Simulation summary

According to rev-vdW-DF2, a sheet of Sn2SeTe (on the lattice of Ge2SeTe) has an electron work function of 3.68 eV. According to DFT (LDA), orthorhombic CoCu₃ in No. 65 (with the lattice vectors of Fe₃Co) has a net spin moment of 0.33 Bohr magnetons per atom. At the PBE+D3(BJ) level, trigonal ordered In₀.₂₅Ga₀.₇₅Se₀.₅S₀.₅ in No. 156 (under biaxial strain of +3% in the (0001) plane) shows a lattice constant a of 3.868 Å, a unit-cell parameter c of 15.61 Å, a density of 4.483 g/cc, a mean distance to the closest neighbouring atom of 2.488 Å, a smallest first-neighbour distance of gallium of 2.430 Å and a maximum first-shell bond length around gallium of 2.622 Å. At the MACE-MPA-0 (machine-learned potential) level, orthorhombic ZrSc₂SrO₆ in No. 26 shows an average volume per atom of 12.6 Å³ per atom. At the DFT (r2SCAN) level, W3GeSi5 in Fmm2 (-3% uniaxial strain along [001]) shows a maximum first-shell bond length around silicon of 2.660 Å and an average transverse strain of 0.540 %. According to DFT (PBEsol), CoNiTi2O6 in R3 (+0.5% uniaxial strain along [0001]) has an average volume per atom of 9.9 Å³ per atom. At the PBEsol+SOC level, tetragonal FeMo₂B₂ in No. 127 shows a net spin moment of 0.35 Bohr magnetons per atom. At the DFT (PBE) level, alpha-Cs₃Sb₂Cl₉ in No. 150 shows an average volume per atom of 35.9 Å³ per atom. In experiments on Cs3Sb2Cl9 (P321), the volume is 33.68 Å³/atom (diffraction). According to optB88-vdW, hexagonal MoHfN₂ in No. 187 has a N(E) within ~0.2 eV of E_F of 0.651 states/eV per atom. According to DFT (PBEsol), rhombohedral Pb₃Si₅ in No. 160 (remark: doubtful: it includes the strain energy of another functional's geometry) has a formation energy per atom of 0.38 eV atom⁻¹. At the PBE0@PBE level, Zr3GeO8 in Immm shows a theoretical band gap E_g of 4.61 eV. According to DFT (PBE), trigonal NbMnP₂ in No. 164 has a formation energy per atom of -0.75 eV atom⁻¹. According to DFT (PBEsol), sarcopside-type Ni₃P₂O₈ (+1% strain applied along the [010] axis) has a maximum spin magnetic moment on a single atom of 1.614 μ_B, an energy relative to the unstrained structure of 0.495 meV per atom and a uniaxial stress (tension positive) of 1.813 GPa. At the DFT (PBE) level, cubic Hf3N4 in I-43d (+1% biaxial strain in the (111) plane) shows an average volume per atom of 10.9 Å³ per atom. Experiment gives unstrained Hf3N4 (I-43d) a volume of 10.75 Å³/atom (diffraction). According to DFT (PBE), Mg2SSe in P-4m2 (+0.8% uniaxial strain along [001]) has a theoretical band gap E_g of 2.83 eV. At the PBE+D3(BJ) level, monoclinic HgPSe₃ in No. 12 shows a formation energy per atom of -0.09 eV atom⁻¹.